Crystal; Space group; System; Functional; Remark; Result; measured
cubic RuSi; Pm-3m, no. 221; (1 1 1) surface plane, outer planes as cut: Ru/Si/Ru/Si at depths of 0.0/0.8/1.7/2.5 Å; rev-vdW-DF2; not checked against measurements; "surface energy (at mid-range chemical potentials) 2.41 J/m²; surface energy (Si-poor limit) 2.26 J/m²; surface energy (Si-rich limit) 2.56 J/m²"; -
amorphous-phase InGaZnO4; -; "Ga atom (bonded to 5 O; to 6 O without the defect; 3.74 Å from the defect) at interstitial H (charge -1; as H on metal; nearest metals Zn at 1.7 Å, Zn at 1.8 Å, In at 2.2 Å, Zn at 2.5 Å and In at 3.2 Å)"; HSE06 on r2SCAN geometries; "such values missed their lab check; a learned potential made the glass; usually not the lowest form at this charge"; quadrupole coupling C_Q of ⁷¹Ga 16.2 MHz; -
electron-induced cleavage of a free RhCl(CO)2 molecule into neutral RhCl(CO), the CO⁺ fragment ion and 2 outgoing electrons; -; -; ωB97M-V//ωB97X-D3(BJ); "not checked against measurements; a ground state's spin is unsure"; thermochemical threshold energy at 0 K 15.84 eV; -
a free-standing (101) film of 16 cation layers cut from polar orthorhombic (Pca21) Hf0.5Zr0.5O2; -; polar axis c, Hf and Zr in alternate planes, bare; r2SCAN+rVV10; "not checked against measurements; it may have no barrier to the lower form; only metastable"; "mean cation Bader charge in cation layer 7 (counted from the polarization's positive face) 2.67 e; mean cation Bader charge in cation layer 8 (counted from the polarization's positive face) 2.67 e; mean cation Bader charge in cation layer 9 (counted from the polarization's positive face) 2.67 e; mean cation Bader charge in cation layer 10 (counted from the polarization's positive face) 2.67 e; mean cation Bader charge in cation layer 11 (counted from the polarization's positive face) 2.67 e; mean cation Bader charge in cation layer 12 (counted from the polarization's positive face) 2.67 e"; -
wurtzite AlN with Be on 12.5% of the cation sites and compensating vacancies on 4.17% of the N sites; -; stress-free, one quasi-random Al42Be6N46 cell; HSE06 hybrid DFT; the same calculation in r2SCAN+rVV10 missed its lab check; electromechanical coupling kt² 6.9 %; -
amorphous SiO2 with 4.1 OH per nm²; -; "reaction O-[C3H9Si]* + RuCp2 → O-Ru(C5H5)* + [C3H9Si]C5H5 (RuCp2 = bis(cyclopentadienyl)ruthenium) at a full inhibitor layer of (dimethylamino)trimethylsilane (bound by SiMe3(NMe2) + H* → SiC3H9* + C2H7N; 2.8 per nm²), 1.45 nm² cell, gas at 10 Pa"; transition-state theory on ωB97M-V//r2SCAN+rVV10; "not checked against measurements; a higher saddle may lie on the way; one patch of a glass that a learned potential made; the slab has a lower form; with estimated vibrations"; "log10 of the net rate per site in s⁻¹, ignoring competing reactions (150 °C) -44.0; log10 of the net rate per site in s⁻¹, ignoring competing reactions (250 °C) -35.8; log10 of the net rate per site in s⁻¹, ignoring competing reactions (350 °C) -30.1"; -
rearranged form of bare C54-TiSi2(001), after adsorbing 3.8 Cl per nm²; -; reaction HCl(g) → Cl(surface) + 1/2 H2(g), 1.57 nm^2 surface supercell; rev-vdW-DF2//r2SCAN+rVV10; "not checked against measurements; a rebuilt layer, which a real surface needn't reach"; mean reaction energy (from zero up to this coverage) -1.82 eV; -
cation-deficient wurtzite AlN with 2.08% of cation sites vacant to compensate Si on 6.25% of cation sites; -; fully relaxed, single Al44Si3N48 SQS, single domain; r2SCAN+rVV10; not checked against measurements; "elastic constant C11 397 GPa; elastic constant C12 136 GPa; elastic constant C13 104 GPa; elastic constant C33 374 GPa; elastic constant C44 119 GPa"; -
cubic Mo; Im-3m, no. 229; P = 8 GPa, hydrostatic and constant; RPBE; -; lattice constant a 3.144 Å; Mo (Im-3m) at ambient pressure: a = 3.146 Å (X-ray powder camera)
clean W(110) surface; -; C atom (bonded to O and 2 C, and to W of the surface) of intact adsorbed acetone, surface concentration Γ = 0.88 nm⁻²; r2SCAN ΔSCF on r2SCAN+rVV10 geometries; not checked against measurements; "core-level C 1s binding-energy shift (relative to C bonded to O and 2 C in gaseous acetone, after adding the adsorbate-free surface's work function) -3.70 eV; initial-state part of the C 1s shift (relative to C bonded to O and 2 C in gaseous acetone, after adding the adsorbate-free surface's work function) 0.14 eV; final-state (screening) part of the C 1s shift (relative to C bonded to O and 2 C in gaseous acetone, after adding the adsorbate-free surface's work function) -3.84 eV"; -
(-111)-oriented monoclinic HfO2 after surface hydroxylation (2.3 × 10¹⁴ terminal and 2.3 × 10¹⁴ bridging OH groups/cm²); -; "Cl atom (bonded to Cl; accepting an H bond from O) of intact adsorbed Cl2, surface concentration Γ = 0.76 nm⁻²"; r2SCAN ΔSCF on r2SCAN+rVV10 geometries; "not checked against measurements; less sure, as electrons probably drifted into a level that the hole pulls down"; "core-level Cl 2p3/2 binding-energy shift (relative to Cl bonded to Cl in gaseous Cl2) -3.34 eV; final-state (screening) part of the Cl 2p3/2 shift (relative to Cl bonded to Cl in gaseous Cl2) -2.38 eV"; -
amorphous Al2O3 with 7.2×10¹⁴ OH/cm²; -; butyltrihydroxysilane adsorbed, simulation cell cross-section 1.11 nm²; transition-state theory on optB88-vdW//r2SCAN+rVV10; "not checked against measurements; one patch of a glass that a learned potential made; the slab has a lower form"; "Arrhenius activation energy of molecular desorption (250 °C) 2.01 eV; log10 of the rate constant of molecular desorption in s⁻¹ (150 °C) -2.8; log10 of the rate constant of molecular desorption in s⁻¹ (250 °C) 1.8; log10 of the rate constant of molecular desorption in s⁻¹ (350 °C) 4.9; log10 of the rate constant of molecular desorption in s⁻¹ (450 °C) 7.1"; -